formula  space group  system  method  remark  result  measured
SnSiO₄  Cmmm  -  r2SCAN meta-GGA  -  computed minimum direct band gap 2.951 eV  -
gray selenium (Se)  -  (0001) in-plane biaxial strain of +0.5%  PBE+D3(BJ)  -  lattice strain perpendicular to the (0001) planes -0.279 %  -
Ga3AsSb2  Imm2  -  r2SCAN meta-GGA  without LO-TO splitting  maximum zone-center phonon frequency (no LO-TO splitting) 254 cm^-1  -
NbW₂MoS₈  Pmm2  -  r2SCAN+D3(BJ)  -  near-Fermi-level density of states (DOS, window half-width ≈ 0.4 eV) 0.223 states/eV per atom  -
AuAlSn₂  P3̄m1  -  WC  -  minimum optical phonon frequency ω_min at the Γ point (imaginary modes negative) 78.84 cm^-1  -
Mn₃CoSi₄  R3  ε_[0001] = -3%, uniaxial  DFT (PBE)  doubtful  E(ε) − E(0) 11.27 meV per atom  -
Na₂ScBiSb  P4/nmm  (001) in-plane biaxial strain of +0.8%  DFT (PBE)  -  near-Fermi-level density of states (DOS, window half-width ≈ 0.2 eV) 0.804 states/eV per atom  -
CdSnO₂  P4mm  -  HSE06 hybrid DFT  -  computed VBM–CBM gap 1.14 eV  -
LiBiO3  R-3c  on the lattice of LiNbO3  r2SCAN meta-GGA  -  mean nearest-neighbour distance 1.841 Å; average distance from the Bi site to its 6 nearest neighbors 2.046 Å  -
TiTa8AlC6  P-6m2  -3% uniaxial strain along [11-20]  PET-OMat-S (machine-learned potential)  -  cell volume per atom 12.9 Å3/atom  -
rock-salt MgO  -  -  DFT (PBEsol)  -  crystallographic density D_x 3.571 g/cc; mean nearest-neighbour distance 2.108 Å; cell length a 4.216 Å; average distance from the Mg site to its 6 nearest neighbors 2.108 Å  density 3.6 g/cm³ (periclase, 298 K), a = 4.2 Å (fcc)
HfMoS₅  Pmn2₁  at the lattice parameters of TiMoS₅  DFT (PBEsol)  -  computed VBM–CBM gap 0.00 eV  -
ZnCu2  I4/mmm  +1% biaxial strain in the (001) plane  DFT (PBE)  doubtful  E(ε) − E(0) 0.221 meV per atom  -
KNaNiF₄  Fmm2  P = 5 GPa  DFT-LDA  -  largest atomic spin magnetic moment 1.499 Bohr magnetons  -
Sc₅InN₆  C2/m  (001) in-plane biaxial strain of -1.6%  DFT (PBE)  -  directional harmonic mean hole mass ⟨1/m_h*⟩⁻¹ 0.518 mₑ; E(ε) − E(0) 8.056 meV per atom; average in-plane stress (σ_xx + σ_yy)/2 (tensile > 0) -6.899 GPa  -
lonsdaleite Si  -  -  SCAN  -  cell volume per atom 20.1 Å3/atom  Si (Fd-3m): volume 20.02 Å³/atom (298 K, diffraction)
Sn₃SSe₂  P3̄m1  -  DFT (PBE)  -  formation enthalpy -0.42 eV atom⁻¹  -
InAl₃N₃As  P3m1  (0001) in-plane biaxial strain of +3%  DFT (PBEsol)  -  cell volume per atom 14.8 Å3/atom  -
In₄PAs₂Sb  P3m1  -  PET-MAD-S 1.6 (machine-learned potential)  without LO-TO splitting  maximum zone-center phonon frequency (no LO-TO splitting) 304 cm^-1  -
Nb4VC2N3  Cm  -1% biaxial strain in the (001) plane  PET-OMat-S (machine-learned potential)  -  E(ε) − E(0) 3.751 meV per atom; average in-plane stress (σ_xx + σ_yy)/2 (tensile > 0) -5.415 GPa  -
Ge3Sn  P3m1  -  MACE-MPA-0 (machine-learned potential)  without LO-TO splitting  maximum zone-center phonon frequency (no LO-TO splitting) 246 cm^-1  -
Si2CGe  I-42d  +1.5% biaxial strain in the (100) plane  PET-OMat-S (machine-learned potential)  without LO-TO splitting  maximum zone-center phonon frequency (no LO-TO splitting) 664 cm^-1  -
MgZn₅O₆  P3m1  ε_[11̄00] = -2%, uniaxial  r2SCAN meta-GGA  -  cell volume per atom 11.8 Å3/atom  -
RuCo2Pd  P4/mmm  -  DFT (PBEsol)  doubtful  cell volume per atom 12.4 Å3/atom  -